First-principles data

[HSE06 hybrid DFT] fergusonite LaNbO4: calculated least direct gap = 5.43 eV; vs lab value: band gap 4.35 eV (monoclinic fergusonite, powder, UV-vis diffuse reflectance)
[HSE06 hybrid DFT] monoclinic MgPtO2(OH)2 (P21/c, #14): calculated band gap = 3.0 eV
[r2SCAN meta-GGA] CaCu5-type ThCo5(11-21) slab: work function = 3.8 eV
[r²SCANh] triclinic Sn6Ge16IrTaO48 (P1, #1): magnetic moment = 0.0 μB per atom
[HSE06+D3] PdMo13S26 (R3), neutral S vacancy, S-rich: formation energy = 1.1 eV
[r2SCAN meta-GGA] tetragonal AlGeSbO6 (P42nm, #102): hole self-trapping energy = 0.13 eV, depth of the self-trapped hole's level = 1.10 eV
[r2SCAN meta-GGA] Ge3SiO8 (P3221), (10-10) surface: adsorption energy of whole H2 in r2SCAN = -0.07 eV
[HSEsol] ZnBe2O3 (I-4m2): calculated least direct gap = 5.10 eV, density = 4.48 g/cm³, energy above competing phases = 96 meV/atom
[r²SCAN+rVV10] tetragonal ZnSnAs2 (P-4m2, #115), face: (0 0 1): share of the equilibrium shape on {001} = 17 %
[r2SCAN meta-GGA] ZnBeS2 (Pna21) (remark: no self-trapped carrier was found): electron self-trapping energy = 0.00 eV
[r²SCAN+rVV10] rhombohedral LiAsTeO6 (R3, #146): magnetic moment = 0.0 μB per atom
[HSEsol] triclinic Mg11Cd6Zn12GeSe30 (P1, #1): calculated band gap = 1.4 eV
[HSE06 hybrid DFT] La4Si4O5N6 (P213): calculated band gap = 4.8 eV
[r2SCAN meta-GGA] orthorhombic CaAl3 (Cmcm, #63), spin-paired calculation: formation energy = -0.2 eV per atom
[HSE06 hybrid DFT] rhombohedral La4Ti3O12 (R-3, #148): calculated band gap = 4.6 eV; vs lab value: optical gap 3.9 eV (at an unstated temperature, from a diffuse-reflectance Tauc plot, on a powder)
[r2SCAN meta-GGA] κ-Hf9Mo4P: volume = 20 Å³ per atom
[r²SCAN+D4] rhombohedral WS (R-3m, #166): formation energy = -0.4 eV per atom
[r2SCAN meta-GGA] Ba3ZnO4 (Pmc21), (010) surface: ionization energy = 3.5 eV
[a search for surface states (r²SCAN+rVV10)] tetragonal CuAlSi2P4 (I-4, #82) (remark: may differ on a face or cut of like energy): calculated semilocal surface band gap = 0.27 eV
[r2SCAN meta-GGA] millerite (NiS) (R3m, #160): formation energy = -0.5 eV per atom; vs lab value: formation enthalpy -82 kJ/mol (millerite, 298.15 K)
[r2SCAN meta-GGA] monoclinic ZnSc3GaAl2O10 (Cm, #8): volume = 11 Å³ per atom
[r2SCAN meta-GGA] tetragonal HfGeO4 (I41/a, #88): formation energy = -2.8 eV per atom
[r2SCAN meta-GGA] tetragonal SrTa2O6 (P42/mnm, #136), helium in an interstitial position (He_{i}): binding energy of one added He atom = -0.58 eV, volume that one added He atom takes up = -11.4 Å³, change of the cell's net moment with one He atom added = 0.00 μB
[r2SCAN meta-GGA] Hf6Pd16Ga7 (Fm-3m): volume = 16 Å³ per atom
[r²SCAN+rVV10] orthorhombic Li2NbO3(105) slab (Immm, #71): work function = 2.3 eV
[r2SCAN meta-GGA] monoclinic Ag2TaNbO6 (C2/m, #12): magnetic moment = 0.0 μB per atom
[r²SCAN+rVV10] MoHg7As7P6 (R3): volume = 24 Å³ per atom
[r2SCAN meta-GGA] cubic MnFe3N4(110) slab (P-43m, #215): surface energy = 1.6 J/m²
[HSE06 hybrid DFT] triclinic Ca7La16BeSn8O48 (P1, #1): density = 6.12 g/cm³, energy above competing phases = 52 meV/atom
[G0W0 with spin-orbit coupling] orthorhombic BeGeAs2 (Pna21, #33): calculated band gap = 1.2 eV
[r²SCAN+U+rVV10] trigonal FeAsO3(SO4) (P-3, #147): density = 4.09 g/cm³, energy above competing phases = 41 meV/atom
[HSE06 hybrid DFT] Ir9(NH3)2(AsS)9 (P21): calculated least direct gap = 1.75 eV